MgNi2Sn (space group Fm-3m); PET-OMat-S (machine-learned potential); cell volume per atom: 14.6 A^3/atom; vs observed: volume 14.17 Å³/atom (diffraction)
C1 Hf1 Si1 W1 (space group R3m, rhombohedral); DFT (LDA); density of states N(E) averaged over approximately EF ± 0.2 eV: 0.417 states/eV per atom; mean carrier speed at the Fermi energy: 3.855 10⁵ m/s
ordered GaTe0.5Se0.5 (space group P3m1, trigonal); PBEsol+D3 (remark: doubtful: the gap is so narrow that the bands may be inverted); hole eff. mass (directional harmonic avg.): 0.101 mₑ
ordered W0.5Mo0.5N (space group P-3m1, trigonal); PET-MAD-S 1.6 (machine-learned potential) (remark: doubtful: the cells may differ in a second way, such as a distortion that only some of them made, so their differences needn't come from the stated change); configurational energy (Cm ordering taken as zero): 36.11 meV atom⁻¹
Cr2 Fe1 Te4 (space group Fd-3m, cubic); MACE-MPA-0 (machine-learned potential); formation energy per atom: -0.10 eV/atom
Mg1 Mn2 Se3 (space group Cmcm, orthorhombic); DFT-PBE; largest Se–ligand distance in the first coordination shell: 2.755 Å
As1 O6 Sc1 Sr2 (space group P4/mmm, tetragonal); WC; theoretical E_gap: 0.00 eV
ordered W0.5Mo0.5Ru3 (space group P-6m2, hexagonal); DFT-PBEsol; lattice parameter a: 5.439 Å; unit-cell parameter c: 4.318 Å; ρ: 13.30 g/cm³; ⟨dNN⟩: 2.669 Å; minimum first-shell distance around W: 2.673 Å; largest W–ligand distance in the first coordination shell: 2.720 Å
P1 Y1 (space group P63/mmc, hexagonal); PET-MAD-S 1.6 (machine-learned potential); formation energy per atom: -1.65 eV/atom; vs observed: P1 Y1 (NaCl type, Fm-3m): formation enthalpy -73.7 kcal/mol
AlBN2 (space group Pmm2), at 1.5 GPa; GLLB-SC (remark: doubtful); hole eff. mass (directional harmonic avg.): 1.132 mₑ
Be2 F6 Zn1 (space group C222, orthorhombic); TPSS; conduction-band effective mass: 0.80 mₑ
Co1 Pd1 (space group Cmmm, orthorhombic), uniaxial strain ε = +2% along [001]; DFT-PBEsol; lattice parameter a: 5.211 Å; unit cell dimension b: 10.42 Å; unit-cell parameter c: 3.746 Å; ρ: 10.79 g/cm³; ⟨dNN⟩: 2.522 Å; minimum first-shell distance around Co: 2.491 Å
SiGe5N8 (space group I-4), +1.5% biaxial strain in the (001) plane; DFT-PBEsol (remark: doubtful); hole eff. mass (directional harmonic avg.): 1.441 mₑ; ΔE vs. the undeformed cell: 3.628 meV atom⁻¹
ordered Ge1.5Si0.5C (space group P3m1, trigonal); GFN1-xTB (tight binding); cell volume per atom: 16.6 A^3/atom
Al1 K1 O4 Si1 (space group P31c, trigonal); AM05; cell volume per atom: 14.6 A^3/atom; vs observed: volume 14.32 Å³/atom (diffraction)
Nb1 O6 Pb2 Ti1 (space group P4mm, tetragonal); MACE-MPA-0 (machine-learned potential); bulk elastic modulus: 58 GPa